DFT results

## triclinic Mg3Ti5BiO15 (magnesium titanium bismuth oxide) in P1, middle dopant–dopant configuration
HISS results
calculated widest gap in the density of states around EF: 2.725 eV
calculated gap between the highest occupied and lowest unoccupied levels: 2.725 eV

## monoclinic Mo2As3 (molybdenum arsenide) in C2/m
PBEsol results
D(E) averaged from about 0.4 eV below to about 0.4 eV above EF: 0.437 states/eV per atom

## MgCd2Zn3S6 in P31m
r2SCAN results
cell volume per atom: 21.9 Å³/atom

## tetragonal La-Ag-In-Ga compound La2Ag4InGa3 in P-4m2, Sn on the In site, 1 out of 4
r2SCAN results
substitutional energy: -0.15 eV

## monoclinic InGa3AlP5 (indium gallium aluminum phosphide) in Cm
PET-OMat-S (machine-learned potential) results
formation energy: -0.41 eV atom⁻¹

## orthorhombic BiSbTe3 in Pmn2_1
PET-MAD-S 1.6+D3(BJ) (machine-learned potential) results
formation energy: -0.18 eV atom⁻¹

## orthorhombic Ti-Al compound Ti5Al in Cmmm
r2SCAN results
Debye temperature from elastic constants: 460.1 K

## tetragonal Zr-Hg compound ZrHg in P4/mmm
PBEsol results
cell volume per atom: 20.6 Å³/atom
experiment: volume = 20.65 Å³/atom (diffraction)

## CuGeAsTe in R3m, neutral Ge vacancy, 28-atom cell
r2SCAN-L results
D(E) averaged from about 0.4 eV below to about 0.4 eV above EF: 0.379 states/eV per atom

## tetragonal ZrRu2Si2 (zirconium ruthenium silicide) in I4/mmm, neutral Si antisite on the Zr site, supercell of 25 atoms
optB88-vdW results
D(E) averaged from about 0.4 eV below to about 0.4 eV above EF: 0.469 states/eV per atom

## In2SeS in Pmn21, sheet, 2 layers
TASK results
E_vac − E_CBM: 3.83 eV

## MgCu2SiS4 in Pmn21, Ti substituting for Cu, 1 in 8
HSE06 results
substitutional energy: 0.68 eV

## ZrNiAl-type RuScSi
PET-OMat-S (machine-learned potential) results
cell volume per atom: 15.6 Å³/atom

## rhombohedral Cd6S4SeTe in R3, Hg on the Cd site (next to 3 S and 1 Se), 1 out of 12
rMS-RPBEl results
substitutional energy: 0.98 eV

## Ba2Ti13O22 in Cmce, S substituting for O (site 5 of 7), 1 in 44
r2SCAN results
cell length a: 11.70 Å
lattice constant b: 10.07 Å
lattice parameter c: 14.13 Å
average of the 4 shortest interatomic distances from the doping site: 2.277 Å
per-atom volume change ΔV/V0: 1.700 %

## 2H-ZnS, Re on the Zn site, 1 out of 24
r2SCAN results
total spin moment per cell: 1 Bohr magnetons
largest local magnetic moment (spin contribution): 0.463 Bohr magnetons

## tetragonal AlB2As3 in I-4m2
MACE-MPA-0 (machine-learned potential) results
formation energy: -0.02 eV atom⁻¹

## orthorhombic Ti2NbGe6 (titanium niobium germanide) in C222
r2SCAN+D3(BJ) results
formation energy: -0.42 eV atom⁻¹

## triclinic AuSb2F12 in P-1, neutral H at an interstitial site, supercell of 30 atoms
r2SCAN+D3(BJ) results
remark: doubtful: the average over energy may be far from the value at the Fermi level itself, and can even change the other way
D(E) averaged from about 0.4 eV below to about 0.4 eV above EF: 0.205 states/eV per atom

## orthorhombic NaTi7Al4N4 (sodium titanium aluminum nitride) in Aem2, distant pair
r2SCAN results
remark: doubtful
pairwise interaction energy ΔE_int (positive = repulsive): -0.173 eV

## hexagonal Ti-Co-Au compound Ti3Co2Au3 in P-62m
PET-OMat-S (machine-learned potential) results
formation energy: -0.44 eV atom⁻¹

## KNa2YI6 in R3, neutral Na vacancy (site 2 of 2), 30-atom cell
RS-DDH results
calculated widest gap in the density of states around EF: 4.371 eV
calculated gap between the highest occupied and lowest unoccupied levels: 0.000 eV
total spin moment per cell: 1 Bohr magnetons
largest local magnetic moment (spin contribution): 0.124 Bohr magnetons

## WC-type ZrTe, Ti on the Zr site, 1 out of 18
r2SCAN results
substitutional energy: 0.79 eV

## delafossite CuGaO2 in R-3m
HSE06 results
calculated widest gap in the density of states around EF: 2.448 eV
calculated gap between the highest occupied and lowest unoccupied levels: 2.448 eV
experiment: band gap = 2.55 eV (powder, optical absorption)